First-principles data

Calculations on Fe5Ir7 in Cmmm with DFT-r2SCAN yield a maximum atomic magnetic moment μ$_{max}$ of 3.06 μB, a magnetization of 0.16 T, an abs(P(E$_F$)) of 8 % and an energetic preference for ferromagnetism over the lowest-lying alternative ordering of -64 meV per magnetic atom.

Calculations on triclinic Sr$_{16}$Cu$_7$WO$_{28}$ in P1 with r2SCAN+U (remark: the magnetic order is undecided) yield a maximum atomic magnetic moment μ$_{max}$ of 0.62 μB, a magnetization of 0.02 T and an energetic preference for ferromagnetism over the lowest-lying alternative ordering of -7 meV per magnetic atom.

Calculations on quaternary Heusler MnFeCoGa in F$\bar{4}$3m with DFT-r2SCAN (remark: the magnetic order is undecided) yield a maximum atomic magnetic moment μ$_{max}$ of 3.17 μB, a magnetization of 0.00 T, an abs(P(E$_F$)) of 0.00 % and an energetic preference for ferromagnetism over the lowest-lying alternative ordering of -42 meV per magnetic atom. In experiments on it, the saturation moment per atom is 0.8025 μB (5 K, SQUID magnetometry).

Calculations on orthorhombic Re$_3$Fe$_{13}$ in Amm2 with DFT-r2SCAN yield a maximum atomic magnetic moment μ$_{max}$ of 2.77 μB, a magnetization of 1.90 T, an abs(P(E$_F$)) of 32 % and an energetic preference for ferromagnetism over the lowest-lying alternative ordering of 67 meV per magnetic atom.

Calculations on monoclinic Mg$_{16}$Hf$_7$TaO$_{32}$ in C2/m with DFT-r2SCAN (remark: the magnetic order is undecided) yield a maximum atomic magnetic moment μ$_{max}$ of 0.35 μB, a magnetization of 0.02 T and an energetic preference for ferromagnetism over the lowest-lying alternative ordering of 0.0 meV per magnetic atom.

Calculations on orthorhombic Y$_2$Cu$_2$O$_5$ in Pna2$_1$ with r2SCAN+U (remark: the magnetic order is undecided) yield a maximum atomic magnetic moment μ$_{max}$ of 0.67 μB, a magnetization of 0.00 T and an energetic preference for ferromagnetism over the lowest-lying alternative ordering of 0.0 meV per magnetic atom.

Calculations on MgV2O5 in Cmcm with r2SCAN+rVV10 yield a maximum atomic magnetic moment μ$_{max}$ of 0.69 μB, a magnetization of 0.00 T and an energetic preference for ferromagnetism over the lowest-lying alternative ordering of -5 meV per magnetic atom.

With DFT-r2SCAN, we obtain for cubic Sc$_3$Si in Pm$\bar{3}$m a maximum atomic magnetic moment μ$_{max}$ of 0.60 μB, a magnetization of 0.36 T, an abs(P(E$_F$)) of 43 % and an energetic preference for ferromagnetism over the lowest-lying alternative ordering of 34 meV per magnetic atom.

With r2SCAN+U, we obtain for monoclinic LiCrSi$_2$O$_6$ in C2/c (remark: the magnetic order is undecided) a maximum atomic magnetic moment μ$_{max}$ of 2.40 μB, a magnetization of 0.00 T and an energetic preference for ferromagnetism over the lowest-lying alternative ordering of 0.0 meV per magnetic atom. Experiment gives LiCrSi2O6 (monoclinic pyroxene, low-temperature, P21/c) an ordered moment of 2.06 μB (powder, for Cr, neutron diffraction).

With r2SCAN+rVV10, we obtain for cubic MnNi$_7$ in Fm$\bar{3}$m a maximum atomic magnetic moment μ$_{max}$ of 3.48 μB, a magnetization of 1.16 T, an abs(P(E$_F$)) of 67 % and an energetic preference for ferromagnetism over the lowest-lying alternative ordering of 87 meV per magnetic atom.

Calculations on Cd3Zn12CoSe16 in I-43m with DFT-r2SCAN (remark: the magnetic order is undecided) yield a maximum atomic magnetic moment μ$_{max}$ of 2.40 μB, a magnetization of 0.05 T and an energetic preference for ferromagnetism over the lowest-lying alternative ordering of -3 meV per magnetic atom.

Calculations on tetragonal SrAcCrO$_4$ in I4mm with DFT-r2SCAN yield a maximum atomic magnetic moment μ$_{max}$ of 2.31 μB, a magnetization of 0.00 T and an energetic preference for ferromagnetism over the lowest-lying alternative ordering of -92 meV per magnetic atom.

Calculations on Bi2CuFeO6 in R3 with r2SCAN+U yield a maximum atomic magnetic moment μ$_{max}$ of 3.78 μB and a magnetization of 0.29 T.

Calculations on trigonal ReAl$_{15}$C$_8$ in P3m1 with DFT-r2SCAN (remark: the magnetic order is undecided) yield a maximum atomic magnetic moment μ$_{max}$ of 0.38 μB, a magnetization of 0.03 T, an abs(P(E$_F$)) of 6 % and an energetic preference for ferromagnetism over the lowest-lying alternative ordering of 0.0 meV per magnetic atom.

With DFT-r2SCAN, we obtain for monoclinic Sc$_5$Ga$_3$ in C2/m (remark: the magnetic order is undecided) a maximum atomic magnetic moment μ$_{max}$ of 0.04 μB, a magnetization of 0.02 T and an abs(P(E$_F$)) of 12 %.

Calculations on monoclinic Na$_{15}$Ba$_{12}$MoAs$_{16}$ in Cm with r2SCAN+rVV10 (remark: the magnetic order is undecided) yield a maximum atomic magnetic moment μ$_{max}$ of 1.33 μB, a magnetization of 0.02 T, an abs(P(E$_F$)) of 59 % and an energetic preference for ferromagnetism over the lowest-lying alternative ordering of 0.0 meV per magnetic atom.

With r2SCAN+U, we obtain for Mn$_3$Ga$_2$Si$_3$O$_{12}$ garnet (remark: the magnetic order is undecided) a maximum atomic magnetic moment μ$_{max}$ of 4.38 μB, a magnetization of 0.00 T and an energetic preference for ferromagnetism over the lowest-lying alternative ordering of -3 meV per magnetic atom.

With DFT-r2SCAN, we obtain for tetragonal Mn$_8$Co in I4/mmm a maximum atomic magnetic moment μ$_{max}$ of 3.82 μB, a magnetization of 0.00 T and an abs(P(E$_F$)) of 0.00 %.

With r2SCAN+rVV10, we obtain for trigonal BiCo$_2$O$_6$ in P$\bar{3}$1m a maximum atomic magnetic moment μ$_{max}$ of 0.39 μB, a magnetization of 0.15 T, an abs(P(E$_F$)) of 78 % and an energetic preference for ferromagnetism over the lowest-lying alternative ordering of 5 meV per magnetic atom.

Calculations on triclinic FeIn$_3$Al$_8$Sb$_{12}$ in P1 with r2SCAN+rVV10 yield a maximum atomic magnetic moment μ$_{max}$ of 3.51 μB, a magnetization of 0.00 T and an energetic preference for ferromagnetism over the lowest-lying alternative ordering of -40 meV per magnetic atom.

With r2SCAN+U, we obtain for triclinic GaTi$_7$F$_{24}$ in P$\bar{1}$ a maximum atomic magnetic moment μ$_{max}$ of 0.72 μB, a magnetization of 0.19 T and an energetic preference for ferromagnetism over the lowest-lying alternative ordering of 2 meV per magnetic atom.

Calculations on tetragonal Hf$_7$Zr$_8$WO$_{32}$ in I$\bar{4}$2m with DFT-r2SCAN (remark: the magnetic order is undecided) yield a maximum atomic magnetic moment μ$_{max}$ of 0.92 μB, a magnetization of 0.04 T and an energetic preference for ferromagnetism over the lowest-lying alternative ordering of 0.0 meV per magnetic atom.

With DFT-r2SCAN, we obtain for Hf7TaO16 in P1 (remark: the magnetic order is undecided) a maximum atomic magnetic moment μ$_{max}$ of 0.36 μB, a magnetization of 0.04 T and an energetic preference for ferromagnetism over the lowest-lying alternative ordering of 1 meV per magnetic atom.

With DFT-r2SCAN, we obtain for orthorhombic Fe$_3$Ir$_5$ in Cmmm a maximum atomic magnetic moment μ$_{max}$ of 3.24 μB, a magnetization of 0.00 T, an abs(P(E$_F$)) of 0.00 % and an energetic preference for ferromagnetism over the lowest-lying alternative ordering of -130 meV per magnetic atom.

Calculations on CsCl-type MnNi with DFT-r2SCAN yield a maximum atomic magnetic moment μ$_{max}$ of 3.78 μB, a magnetization of 2.25 T, an abs(P(E$_F$)) of 39 % and an energetic preference for ferromagnetism over the lowest-lying alternative ordering of 141 meV per magnetic atom.

Calculations on Ca7Ce8Re8CuH48 in R3m with DFT-r2SCAN (remark: the magnetic order is undecided) yield a maximum atomic magnetic moment μ$_{max}$ of 0.88 μB, a magnetization of 0.10 T and an energetic preference for ferromagnetism over the lowest-lying alternative ordering of 1 meV per magnetic atom.

With DFT-r2SCAN, we obtain for tetragonal Fe$_4$Co in I4/mmm a maximum atomic magnetic moment μ$_{max}$ of 2.90 μB, a magnetization of 2.52 T, an abs(P(E$_F$)) of 38 % and an energetic preference for ferromagnetism over the lowest-lying alternative ordering of 150 meV per magnetic atom.

Calculations on hexagonal La$_5$CuBi$_3$ in P6$_3$/mcm with r2SCAN+rVV10 yield a maximum atomic magnetic moment μ$_{max}$ of 0.31 μB, a magnetization of 0.11 T, an abs(P(E$_F$)) of 4 % and an energetic preference for ferromagnetism over the lowest-lying alternative ordering of 10 meV per magnetic atom.

With DFT-r2SCAN, we obtain for M'-GdTaO$_4$ a maximum atomic magnetic moment μ$_{max}$ of 6.87 μB, a magnetization of 0.00 T and an energetic preference for ferromagnetism over the lowest-lying alternative ordering of -1 meV per magnetic atom. Experimentally, GdTaO4 (C2/c) has a saturation moment per atom of 1.147 μB (powder, saturating magnetisation at 2 K and 9 T).

Calculations on La4FeSi5O18 in Pm with DFT-r2SCAN (remark: the magnetic order is undecided) yield a maximum atomic magnetic moment μ$_{max}$ of 2.90 μB, a magnetization of 0.11 T and an energetic preference for ferromagnetism over the lowest-lying alternative ordering of 0.0 meV per magnetic atom.

With DFT-r2SCAN, we obtain for monoclinic Ti$_7$Sn$_4$ in Pm a maximum atomic magnetic moment μ$_{max}$ of 1.18 μB, a magnetization of 0.14 T, an abs(P(E$_F$)) of 0.00 % and an energetic preference for ferromagnetism over the lowest-lying alternative ordering of 18 meV per magnetic atom.

With DFT-r2SCAN, we obtain for monoclinic NbFe$_3$Al$_2$ in C2/m a maximum atomic magnetic moment μ$_{max}$ of 2.29 μB, a magnetization of 0.00 T and an abs(P(E$_F$)) of 0.00 %.